First-principles data

Measurements on AlN (P63mc) find a volume of 10.43 Å³/atom (diffraction). Calculations on aluminum nitride with DFT (PBE) yield an atomic volume of 10.7 A^3/atom.
With SevenNet-0 (machine-learned potential), we obtain for La4InSnSi4 (P4/m, no. 83) a formation energy per atom of -0.73 eV per atom.
Calculations on VFe2Sn (Fm-3m, no. 225) with revPBE (remark: not the ground state) yield a N(E) within ~0.2 eV of E_F of 1.061 states/eV per atom, a mean Fermi speed of 1.502 10⁵ m/s, a degree of spin polarisation around E_F of 58.26 % and a highest spin moment of any atom of 0.785 μ_B.
With DFT (PBE), we obtain for Zr2HfO6 (P-3m1, no. 164) a m_e* of 0.92 m0.
With PET-OMat-S (machine-learned potential), we obtain for Sc2ZnPb (P4/mmm, no. 123) (remark: without LO-TO splitting) a highest Γ-point phonon frequency of 214 cm-1.
Experiment gives Mg (P63/mmc) a volume of 23.79 Å³/atom (diffraction). Calculations on fcc magnesium metal with DFT (PBEsol) (remark: doubtful) yield an atomic volume of 22.6 A^3/atom.
With DFT (PBE), we obtain for Rb3NiSb4 (Cmcm) a lattice constant a of 7.232 Å, a cell length b of 20.73 Å and a unit-cell parameter c of 8.703 Å.
Calculations on TaNbC2 (Imm2) with PET-OMAD-S (machine-learned potential) yield an atomic volume of 11.3 A^3/atom.
With DFT (PBEsol), we obtain for AuIn2 (Fm-3m) a N(E) within ~0.2 eV of E_F of 0.346 states/eV per atom.
Calculations on ordered Ga0.5Al0.5Sb (R3m, no. 160) (-1.5% [0001] uniaxial strain) with DFT-LDA yield a calculated minimum direct band gap of 0.249 eV.
Calculations on CoNiO2 (P2/m, no. 10) (+1.6% isotropic strain within the (100) plane) with AM05 (remark: doubtful) yield a N(E) within ~0.4 eV of E_F of 1.068 states/eV per atom.
Calculations on YInGa2O6 (P-3m1, no. 164) with LAK yield a direction-averaged hole mass m_h (harmonic mean) of 2.071 m0.
Calculations on Sn2HfZrO6 (Fm-3m, no. 225) with DFT (PBEsol) yield a m_e* of 0.24 m0.
Calculations on Sb2SSeI2 (Pmn21, no. 31) (under +5.4% shear between [100] and [001]) with SevenNet-0+D3(BJ) (machine-learned potential) yield an energy difference ΔE with respect to the unstrained lattice of 3.230 meV per atom and a shear stress τ of 0.637 GPa.
With GW (G0W0 from PBE), we obtain for InGaSc2N4 (P-42m, no. 111) (keeping the InGaAl2N4 lattice) a calculated electronic band gap of 3.01 eV.
Calculations on spinel magnesium cobaltite (initial symmetry I41/amd) with WC (remark: doubtful: it includes the strain energy of another functional's geometry) yield a formation energy per atom of -1.71 eV per atom.